* LaAgCdSb₂ (space group No. 156): optB88-vdW average volume per atom 29.8 Å³ per atom
* HfZr₄S₃Se₇ (space group No. 156), +1% uniaxial strain along [11-20]: r2SCAN+rVV10 average volume per atom 24.9 Å³ per atom
* MgCu₂Zn₃ (space group No. 65): r2SCAN+SOC average volume per atom 14.7 Å³ per atom
* cubic perovskite BaZrO₃: WC average volume per atom 14.7 Å³ per atom [measured: volume = 14.73 Å³/atom (diffraction)]
* Zr₂Mo₂CN₃ (space group No. 65): DFT (PBEsol) average volume per atom 11.0 Å³ per atom
* Zr₃VRu₄ (space group No. 229): DFT (r2SCAN) average volume per atom 16.5 Å³ per atom
* InAlSe₂Te (space group No. 8), -1.6% biaxial strain in the (001) plane: rVV10 average volume per atom 26.6 Å³ per atom
* CaYCuS3 (space group C2/m): SevenNet-l3i5 (machine-learned potential) average volume per atom 21.2 Å³ per atom
* Sc2Ti3N4 (space group P-3m1): BEEF-vdW average volume per atom 11.4 Å³ per atom
* Na2SiTeO6 (space group R3): r2SCAN+rVV10 average volume per atom 11.2 Å³ per atom
* NbIr₅ (space group No. 65): hybrid DFT (HSE06) average volume per atom 14.4 Å³ per atom
* V₂Rh (space group No. 227): DFT (LDA) average volume per atom 12.6 Å³ per atom
* CaYRh4 (space group F-43m): DFT (r2SCAN) average volume per atom 17.5 Å³ per atom
* CaSbO2Cl (space group P21/m), -2% biaxial strain in the (001) plane: PBEsol+D3(BJ) average volume per atom 17.4 Å³ per atom
* BiInS₃ (space group No. 36): r2SCAN+D3(BJ) average volume per atom 26.7 Å³ per atom
* CaSrGaSi (space group No. 38): DFT (PBEsol) average volume per atom 26.5 Å³ per atom
* CrNi2 (space group P63/mmc): hybrid DFT (HSE06) (remark: doubtful: the cell isn't fully relaxed) average volume per atom 11.2 Å³ per atom
* Ag₇Si (space group No. 225): DFT (PBEsol) average volume per atom 16.4 Å³ per atom
* RuAs₄ (space group No. 2): DFT (PBEsol) average volume per atom 18.7 Å³ per atom
* Y3TaN4 (space group Cmmm): PET-OMAD-S (machine-learned potential) average volume per atom 12.9 Å³ per atom
* InGa2PSb2 (space group I-4m2): PET-OMat-S (machine-learned potential) average volume per atom 28.8 Å³ per atom
* Zr₂CoIr₃In₂ (space group No. 21), +1% biaxial strain in the (010) plane: HSEsol average volume per atom 16.3 Å³ per atom
* AuPbAs (space group No. 156): TM average volume per atom 23.4 Å³ per atom
* Fr₅CuO₂Te (space group No. 123), -2% biaxial strain in the (110) plane: DFT (PBEsol) average volume per atom 37.6 Å³ per atom